[GGA-PBE] MnP-type nickel germanide: longest center-to-vertex distance in the Ni coordination polyhedron = 2.830 angstrom
[GGA-PBEsol] BeCdNCl (P3m1) (remark: doubtful): directional harmonic mean hole mass ⟨1/mh*⟩⁻¹ = 0.417 m_0
[PET-OMat-S (machine-learned potential)] monoclinic CdHgSTe (P2), +3% (100) biaxial strain: volume = 29.3 A^3/atom
[GGA-PBE] monoclinic tantalum vanadium oxide TaVO5 (P2_1/m), +2.25% shear deformation between [010] and [001]: directional harmonic mean hole mass ⟨1/mh*⟩⁻¹ = 2.916 m_0, elastic strain energy = 0.397 meV per atom, tangential stress = 0.504 GPa
[GGA-PBE] monoclinic titanium niobium nitride Ti5Nb2N7 (C2/m), +2.25% (010) biaxial strain: DOS near EF (about ±0.4 eV) = 0.464 states/eV per atom, elastic strain energy = 16.85 meV per atom, mean in-plane stress (negative in compression) = 11.67 GPa
[GGA-PBEsol] TiSiCSn (Pmm2): density = 5.061 g/cm3, ⟨dNN⟩ = 2.134 angstrom, lattice parameter along the a axis = 3.016 angstrom, lattice parameter b = 3.145 angstrom, unit-cell edge length c = 7.148 angstrom, mean distance d_avg of the 4 nearest atoms from the Ti site = 2.762 angstrom
[optB88-vdW] orthorhombic GePbCSn (Pmm2): DOS near EF (about ±0.2 eV) = 0.364 states/eV per atom, mean carrier speed at the Fermi energy = 6.092 10⁵ m/s
[MACE-MPA-0 (machine-learned potential)] rock-salt LuBi (Fm-3m), +1.6% uniaxial strain along [111], other dimensions held: frequency of the lowest Γ-point optical mode (negative values denote imaginary frequencies) = 108.5 cm^-1
[GGA-PBEsol] orthorhombic rubidium trisulfide (Rb2S3) (Cmc2_1): volume = 29.2 A^3/atom; vs measured: volume = 30.28 Å³/atom (diffraction)
[GGA-PBE] orthorhombic Ta-Al compound Ta3Al5 (Pmmm), -1.2% (010) biaxial strain: DOS near EF (about ±0.2 eV) = 0.529 states/eV per atom, elastic strain energy = 2.918 meV per atom, mean in-plane stress (negative in compression) = -2.186 GPa
[r²SCAN] trigonal ZrTiSi2O8 (P321), P321 chemical order, 0% hetero-pairs: volume = 19.4 A^3/atom
[WC] SiMo4Ge7 (Pm): computed band gap = 0.00 eV
[GGA-PBEsol] trigonal In3PAsSb (P3m1), +4.5% shear deformation between [1-100] and [0001]: ⟨dNN⟩ = 2.627 angstrom, shortest In–neighbor distance in the first coordination shell = 2.548 angstrom, longest center-to-vertex distance in the In coordination polyhedron = 2.825 angstrom
[PET-MAD-S 1.6 (machine-learned potential)] tetragonal Li4PbSe2I2 (P4/mmm), under uniaxial strain of +2.4% in the [100] direction: elastic strain energy = 1.385 meV per atom, uniaxial stress (tension positive) = 0.680 GPa
[GFN1-xTB (tight binding)] NbSSe, 2D sheet, both in-plane lattice constants changed by +2%: frequency of the lowest Γ-point optical mode (negative values denote imaginary frequencies) = 133.1 cm^-1
[MACE-MPA-0 (machine-learned potential)] EuO (Fm-3m), +1% uniaxial strain along [111]: elastic strain energy = 0.767 meV per atom, uniaxial stress (tension positive) = 1.498 GPa
[revTPSS] ZrNbRu2Si2 (Pm), at 8 GPa: DOS near EF (about ±0.4 eV) = 0.597 states/eV per atom
[rigid-ion Morse (force field)] monoclinic zinc metagermanate (ZnGeO3) (C2/c), under uniaxial strain of +2.4% in the [001] direction: elastic strain energy = 3.500 meV per atom, uniaxial stress (tension positive) = 3.524 GPa
[GGA-PBE] rutile vanadium dioxide: net spin moment = 0.33 μB/atom
[LDA] BSb (F-43m) (remark: without LO-TO splitting): top zone-centre optical mode = 603 cm^-1
[r²SCAN] trigonal B2NSb (P3m1), -1% (0001) biaxial strain: N(EF) = 0.203 states/eV per atom
[PET-OMAD-S+D3(BJ) (machine-learned potential)] trigonal ordered InSe0.75S0.25 (P3m1): elastic stiffness c44 = 12.55 GPa
[LDA] trigonal lanthanum yttrium sulfide (LaYS3) (P3m1), under uniaxial strain of +1.2% in the [0001] direction: computed band gap = 1.96 eV; vs measured: unstrained LaYS3 (P21/m): band gap = 2.0 eV (at an unstated temperature)
[r²SCAN] zirconium ditelluride (ZrTe2), 2D sheet (remark: doubtful: it includes the strain energy of another functional's geometry): formation energy = -1.04 eV per atom